Calculated properties

* Cd2GeSiN4 (space group No. 82), on the lattice of Zn2GeSiN4: r2SCAN mean distance to the nearest neighbour 1.809 Å, mean distance from the Cd site to its 4 nearest neighbours 2.131 Å
* In2CdCo6Sc3 (space group No. 12): r²SCAN+rVV10 density of states within about 0.4 eV of the Fermi level 0.643 states/eV per atom
* CdZn3Se2STe (space group Cm): Stillinger-Weber (force field) shear modulus (Hill average) 32.73 GPa, Young's modulus (Hill average) 85.36 GPa, highest zone-centre vibration of the computed cell 409.7 cm⁻¹, energy of mixing from CdZn3S3Te and CdZn3Se3Te in the Cm structure 5.035 meV/atom, Poisson's ratio (Hill average) 0.304, longitudinal speed of sound in a polycrystal 4.693 km/s
* CuPd (space group P-6m2): r2SCAN volume 13.4 Å³/atom; vs measured: CuPd (Pm-3m): volume = 13.34 Å³/atom (diffraction)
* SnPb2I6 (space group No. 12): rVV10 (remark: without LO-TO splitting) top optical phonon 120 cm-1
* LiAuMoSe4 (space group I-4): OFR2 energy of formation -0.36 eV/atom
* PtCoBr6 (space group No. 148): r2SCAN (remark: without LO-TO splitting) top optical phonon 215 cm-1
* Sc2PN (space group R-3m): PBEsol resistivity from phonons at 300 K (in the basal plane) 19.31 μΩ cm, resistivity from phonons at 300 K (along c) 40.21 μΩ cm, electron-phonon coupling constant λ 0.280, electrons' mean free path at 300 K 10.42 nm
* CaCu2SiS3Se (space group No. 8): r2SCAN calculated smallest direct gap 2.092 eV
* Mo3Ti3Sb2 (space group No. 155): r2SCAN calculated band gap 0.00 eV
* In2Co (space group No. 140): PBEsol lowest optical phonon at the zone centre (negative if imaginary) 42.91 cm⁻¹, resistivity from phonons at 300 K (in the basal plane) 9.152 μΩ cm, resistivity from phonons at 300 K (along c) 19.09 μΩ cm, electron-phonon coupling constant λ 0.331, electrons' mean free path at 300 K 10.72 nm
* MoWO6 (space group No. 160), +2% uniaxial strain along [0001], other dimensions held: r2SCAN calculated smallest direct gap 2.486 eV